Simulation summary

At the DFT (r2SCAN) level, RuRh3Au4 (space group C222, no. 21) shows a V/N of 15.5 A^3/atom.

According to MACE-MPA-0 (machine-learned potential), Sr3PdAs4 (space group Immm, no. 71) (under biaxial strain of +1.2% in the (001) plane) has a V/N of 27.8 A^3/atom.

According to PET-OMAD-S (machine-learned potential), BaSe3 (space group Pc, no. 7) (remark: doubtful) has a V/N of 30.0 A^3/atom. In the lab, BaSe3 (P-421m) shows a volume of 28.15 Å³/atom (diffraction).

At the DFT-PBEsol level, LiYTe2 (space group I41/amd) shows a V/N of 27.7 A^3/atom.

At the DFT (r2SCAN) level, beta-ErH2 (space group Fm-3m, no. 225) (under biaxial strain of +2% in the (110) plane) shows a V/N of 11.8 A^3/atom. When unstrained ErH2 (Fm-3m) is measured, the volume is 11.20 Å³/atom (diffraction).

At the DFT (r2SCAN) level, FeCu4S4 (space group I-42m, no. 121) (P = 1.5 GPa) shows a V/N of 16.4 A^3/atom.

According to PET-OMAD-S (machine-learned potential), BaSrO2 (space group Pbcm, no. 57) (superlattice with a 2 + 2 repeat) has a V/N of 18.3 A^3/atom.

At the DFT (r2SCAN) level, Cd3Se2Te (space group P3m1, no. 156) (under biaxial strain of +3% in the (0001) plane) shows a V/N of 32.0 A^3/atom.

According to DFT-PBEsol, RbIO3 (space group R3m) has a V/N of 17.9 A^3/atom. In the lab, RbIO3 (Pm-3m) shows a volume of 18.47 Å³/atom (diffraction).

According to DFT (r2SCAN), HfCdGa2 (space group P4/mmm) has a V/N of 17.9 A^3/atom.

According to r2SCAN+rVV10, Ba2La2AsP (space group Imma, no. 74) has a V/N of 32.0 A^3/atom.

At the DFT (r2SCAN) level, CaC2-type YC2 (under biaxial strain of -2% in the (001) plane) shows a V/N of 13.4 A^3/atom. Experiment gives unstrained YC2 (I4/mmm) a volume of 13.95 Å³/atom (diffraction).

According to hybrid DFT (HSE06), KTlPbI4 (space group Cm, no. 8) has a V/N of 45.1 A^3/atom.

According to DFT (r2SCAN), Mg4Se3O (space group Pm-3m, no. 221) has a V/N of 18.0 A^3/atom.

According to hybrid DFT (HSE06), Ba4N2HI (space group R-3m, no. 166) has a V/N of 27.8 A^3/atom.

According to r2SCAN+D3(BJ), RuNO2F6 (space group Cmmm, no. 65) (P = 3 GPa) has a V/N of 11.6 A^3/atom.